Q: What does GGA-PBEsol give for C4Mo2SiTi in P3m1?
A: The mean atomic volume is 11.7 Å³/atom.

Task: estimate the HSE result for AlAsIn2Sb2 in P3m1 (ε_biax = -1% in the (0001) plane).
Answer: calculated minimum direct band gap 0.210 eV, elastic strain energy 2.136 meV per atom and ⟨σ∥⟩ (tension positive) -1.128 GPa

Task: estimate the r²SCAN result for AsGePSn in R3m (in the ZnGePAs lattice).
Answer: average nearest-neighbor distance 2.337 Å and ⟨d⟩ from the Sn site to its 4 NNs 2.526 Å

Q: What does PET-OMAD-S (machine-learned potential) give for S3SeZr4 in I4mm?
A: The Voigt–Reuss–Hill shear modulus is 47.75 GPa, the Hill-averaged Young's modulus is 125.2 GPa, the highest zone-center phonon frequency of the computed cell is 326.3 1/cm, the ΔH_mix relative to ZrS (P4/nmm) and ZrSe (P4/nmm) is 15.94 meV per atom, the Poisson's ratio (Hill) is 0.311 and the longitudinal wave velocity of the polycrystalline aggregate is 5.278 km s⁻¹.

Task: estimate the r²SCAN result for CdSnTe4Zn2 in C2/m (ε_biax = +3% in the (010) plane).
Answer: density of states N(E) averaged over approximately EF ± 0.2 eV 0.149 states/eV per atom, elastic strain energy 13.00 meV per atom and ⟨σ∥⟩ (tension positive) 2.514 GPa

Q: What does LDA give for Na2Pd3O4 in Immm (remark: doubtful: it includes the strain energy of another functional's geometry)?
A: The formation energy per atom is -1.12 eV per atom.

Q: What does r2SCAN+SOC give for CuZrGe in I4/mmm?
A: The formation energy per atom is -0.65 eV per atom.

Q: What does HSE give for CdMn4Nb in F-43m?
A: The formation energy per atom is 0.19 eV per atom.

Task: estimate the PET-OMAD-S (machine-learned potential) result for AlAsIn4P4 in Imm2 (ε_biax = -1.5% in the (010) plane).
Answer: mean atomic volume 24.4 Å³/atom

Task: estimate the optPBE-vdW result for Pb3S2Se2Sn in Cmmm.
Answer: formation energy per atom -0.61 eV per atom

Q: What does WC give for AlGe2InSr in P3m1?
A: The density of states N(E) averaged over approximately EF ± 0.2 eV is 0.131 states/eV per atom.

Task: estimate the r²SCAN result for Fe2La2O3S2 in I4/mmm.
Answer: density of states N(E) averaged over approximately EF ± 0.2 eV 0.252 states/eV per atom, near-EF spin polarization -99.80 % and maximum site-projected spin moment 3.437 μ_B
As measured, it has an ordered moment of 3.3 μB (anti-Sr2MnO2Mn2Sb2 type, tetragonal, for Fe, 1.8 K, neutron powder diffraction).

Q: What does GGA-PBEsol give for N4Ti3 in R-3m?
A: The elastic constant C44 is 109.2 GPa, the Poisson's ratio (Hill) is 0.363, the longitudinal wave velocity of the polycrystalline aggregate is 8.207 km s⁻¹, the transverse acoustic velocity vT in polycrystalline form is 3.809 km s⁻¹ and the Debye characteristic temperature from elastic data is 599.2 K.

Task: estimate the HSE result for HgZn3STe3 in Amm2.
Answer: me* 0.11 m_e

Q: What does GGA-PBEsol give for FrYSe2 in R-3m (-1.6% uniaxial strain along [11-20])?
A: The elastic strain energy is 1.392 meV per atom and the σ (uniaxial, tension positive) is -0.881 GPa.

Q: What does HSEsol give for FeGaRhZr in F-43m?
A: The calculated electronic band gap is 0.80 eV.

Q: What does PET-OMat-S (machine-learned potential) give for Cs2Li3NaRb2S4 in Fmm2?
A: The bulk modulus is 20 GPa.

Q: What does r²SCAN give for NbTaW in Imma?
A: The mean atomic volume is 18.1 Å³/atom.

Q: What does MS-B86bl give for CuAu-ordered CuInTe2 (remark: doubtful: the gap is so narrow that the bands may be crossed or inverted)?
A: The calculated minimum direct band gap is 0.071 eV.
In the lab, CuInTe2 (chalcopyrite, I-42d) shows a band gap of 0.96 eV (300 K).

Task: estimate the GGA-PBEsol result for CaHfLa2O6 in R3.
Answer: me* 0.78 m_e

Q: What does HSE give for SrMgPt2Si2 in P-3m1?
A: The elastic constant C33 is 126.5 GPa, the elastic constant C44 is 35.18 GPa, the Poisson's ratio (Hill) is 0.300, the longitudinal wave velocity of the polycrystalline aggregate is 4.438 km s⁻¹, the transverse acoustic velocity vT in polycrystalline form is 2.371 km s⁻¹ and the Debye characteristic temperature from elastic data is 294.6 K.

Q: What does AM05 give for AlCaPt in P4/nmm?
A: The density of states N(E) averaged over approximately EF ± 0.2 eV is 0.511 states/eV per atom.

Task: estimate the r²SCAN result for Pb2CdSnSe4 in P2/m.
Answer: formation energy per atom -0.59 eV per atom

Q: What does HSE give for As3Ga2In4N3 in Pmm2?
A: The min. optical phonon freq. at Γ (imag. as negative) is 45.01 1/cm.

Task: estimate the GGA-PBEsol result for Br4Cl2Rb2Ti in I4/mmm (remark: doubtful).
Answer: harmonic average of the effective mass of holes over crystal directions 1.010 m_e

Q: What does optPBE-vdW give for MgPb2S3 in Immm?
A: The me* is 0.26 m_e.

Task: estimate the PET-MAD-S 1.6 (machine-learned potential) result for CdSe3Te2Zn4 in R3m.
Answer: elastic constant C44 20.01 GPa, Poisson's ratio (Hill) 0.298, longitudinal wave velocity of the polycrystalline aggregate 3.864 km s⁻¹, transverse acoustic velocity vT in polycrystalline form 2.072 km s⁻¹ and Debye characteristic temperature from elastic data 232.2 K

Q: What does HSE give for CaInPdRu in F-43m?
A: The calculated electronic band gap is 0.00 eV.

Task: estimate the r²SCAN result for BrClCsCu in Cmcm.
Answer: formation energy per atom -1.37 eV per atom

Task: estimate the vdW-DF3-opt2 result for BaHgKSb in F-43m (remark: without LO-TO splitting).
Answer: top zone-centre optical mode 124 1/cm

Task: estimate the r2SCAN+D3(BJ)-ATM result for BeS4Zn3 in P-43m.
Answer: εs 8.2

Task: estimate the r2SCAN+SOC result for NbPd8Pt2Ta in C2/m (+4.5% strain along the [100] axis, no transverse cell relaxation).
Answer: density of states N(E) averaged over approximately EF ± 0.4 eV 0.601 states/eV per atom